According to PBE+D3(BJ), B6N5As (space group Amm2) has a volume of 10.0 Å3/atom. According to DFT-PBEsol, cubic InWO₃ (space group Pm-3m, no. 221) (+1.5% uniaxial strain along [001], other dimensions held) (remark: doubtful) has a density of states within about 0.2 eV of the Fermi energy of 0.242 states/eV per atom. According to DFT-r2SCAN, cubic Zn₆SnO₈ (space group Fm-3m, no. 225) has a c44 of 83.93 GPa, a νH of 0.324, a polycrystalline longitudinal sound velocity of 6.052 km/s, an isotropic aggregate VS of 3.090 km/s and a Debye temperature from elastic constants of 468.5 K. At the DFT-PBE level, rhombohedral Li₄Mg₂PbSn (space group R-3m, no. 166) shows an a-axis length of 4.771 Å, a c of 23.39 Å, a mass density of 4.346 g/cm3, a mean distance to the closest neighbouring atom of 2.896 Å, a d_min(Li–first shell) of 2.881 Å and a maximum first-shell bond length around lithium of 2.966 Å. According to PET-MAD-S 1.6 (machine-learned potential), PbCdTe2 (space group Pmn21) has a bulk modulus of 36 GPa. At the GLLB-SC level, trigonal GeBi₃SbTe₇ (space group P3m1, no. 156) (-1.2% biaxial strain in the (0001) plane) shows a hole effective mass mh* harmonically averaged over directions of 0.194 m0. According to PBE+D3(BJ), CdZrO2Br2 (space group P4mm) (at 4 GPa) has an a-axis length of 3.654 Å, a c of 7.833 Å, a mass density of 6.280 g/cm3, a mean distance to the closest neighbouring atom of 2.413 Å, a d_min(Zr–first shell) of 2.037 Å and a maximum first-shell bond length around zirconium of 2.037 Å. At the GLLB-SC level, cubic PbSiO₃ (space group Pm-3m, no. 221) (+1.6% biaxial strain in the (111) plane, other dimensions held) shows a calculated minimum direct energy gap of 4.614 eV. According to DFT-PBE, SiGe (space group P3m1) (at 4 GPa) has a volume of 21.0 Å3/atom. At the DFT-PBEsol level, rhombohedral ZnSnN₂ (space group R3m, no. 160) (at 6 GPa) shows a calculated energy band gap of 0.00 eV. According to DFT-r2SCAN, tetragonal Fe₃MnPtNi (space group P4mm, no. 99) (-2.25% biaxial strain in the (001) plane, other dimensions held) has a density of states within about 0.2 eV of the Fermi energy of 0.410 states/eV per atom, a spin polarization around the Fermi energy of 13.63 % and a maximum local spin moment of 3.018 μ_B. According to DFT (LDA), monoclinic Ge₃SiO₈ (space group P2, no. 3) (+4.5% uniaxial strain along [100], other dimensions held) has a calculated minimum direct energy gap of 1.386 eV. According to GLLB-SC, rhombohedral ZnSiN₂ (space group R3m, no. 160) (at 9 GPa) has a calculated energy band gap of 2.11 eV. According to DFT-PBEsol, orthorhombic Ti₂TaNbO₈ (space group Pnc2, no. 30) has a mass density of 6.340 g/cm3, a mean distance to the closest neighbouring atom of 1.975 Å, an a-axis length of 4.925 Å, a unit-cell parameter b of 4.549 Å, a c of 11.63 Å and a ⟨dNN⟩ (Ti site, 6-fold coordination) of 1.996 Å. According to PBE+D3(BJ), monoclinic Zn₂AsBr (space group P2, no. 3) has a calculated minimum direct energy gap of 0.494 eV. At the DFT (LDA) level, monoclinic RuNiCu₄Al₆ (space group P2/m, no. 10) shows a volume of 13.1 Å3/atom. At the DFT-PBEsol level, orthorhombic Mg₂TlAlI₈ (space group Cmmm, no. 65) shows an a-axis length of 9.688 Å, a unit-cell parameter b of 10.09 Å, a c of 9.001 Å, a mass density of 4.887 g/cm3 and a mean distance to the closest neighbouring atom of 2.864 Å. Experimentally, MoSSe (P3m1) has an optical gap of 1.68 eV (film, 1 layer, photoluminescence). According to DFT-PBEsol, trigonal MoSSe (space group P-3m1, no. 164) has a calculated energy band gap of 0.51 eV. At the DFT-PBE level, rhombohedral ZrSiC₂ (space group R3m, no. 160) (+4.5% biaxial strain in the (0001) plane, other dimensions held) shows a minimum optical phonon frequency ω_min at the Γ point (imaginary modes negative) of 153.2 cm-1. At the PET-OMat-S+D3(BJ) (machine-learned potential) level, a two-dimensional crystal of Bi₄Se₃Te₃ (on the lattice of Bi4S3Te3) shows a minimum optical phonon frequency ω_min at the Γ point (imaginary modes negative) of 31.06 cm-1. At the DFT-PBEsol level, tetragonal CdZnTe₂ (space group P-4m2, no. 115) shows an a-axis length of 4.415 Å, a c of 6.302 Å, a mass density of 5.854 g/cm3 and a mean distance to the closest neighbouring atom of 2.678 Å. At the SevenNet-l3i5 (machine-learned potential) level, rhombohedral LiOH (space group R3m, no. 160) (-4.5% uniaxial strain along [0001]) shows an E(ε) − E(0) of 4.352 meV per atom and a tension-positive uniaxial stress of -3.684 GPa. According to DFT-PBEsol, α-Sn₂P₂O₇ (-0.5% biaxial strain in the (001) plane) has a calculated energy band gap of 3.17 eV. As measured, Li2GeO3 (Cmc21) has a volume of 10.66 Å³/atom (diffraction). According to rigid-ion Morse (force field), orthorhombic Li₂GeO₃ (space group Cmc2₁, no. 36) has a volume of 11.0 Å3/atom.